Computed values

At the PET-OMAD-S (machine-learned potential) level, a neutral Ga-on-P antisite in Ga2NP (P3m1) (36-atom cell, from the pure elements) shows a formation energy of 1.82 eV. At the GGA-PBEsol level, a (0001) film of Te (about 12 Å thick, with S for the outermost Te) (remark: doubtful) shows a density of states within about 0.2 eV of the Fermi level of 0.112 states/eV per atom. At the GGA-PBE level, the neutral V(Si) defect (site 1 of 2) in HfZrSi2O8 (#82) (24-atom simulation cell, with respect to the elemental phases) shows a formation energy of 13.26 eV. At the GGA-PBEsol level, a (11-20) slab of HfMoN2 (#187) (t_film = 3.6 Å) shows a density of states within about 0.2 eV of the Fermi level of 0.620 states/eV per atom. When NiAl (Pm-3m) is measured, the volume is 11.96 Å³/atom (diffraction). At the GGA-PBEsol level, B2 NiAl shows a volume of 11.7 Å³/atom. According to PBE+D3(BJ), an ultrathin sheet of GaSbTe3 (#160) (2-layer stack) (remark: doubtful) has a density of states within about 0.2 eV of the Fermi level of 0.302 states/eV per atom. According to PET-OMat-S (machine-learned potential), HfZr2Ti5N4 (Amm2) has a volume of 13.8 Å³/atom. At the GGA-PBE level, a (100) slab of In2SbAs (#115) (t_film = 20.4 Å) shows a surface energy of 0.38 J/m2.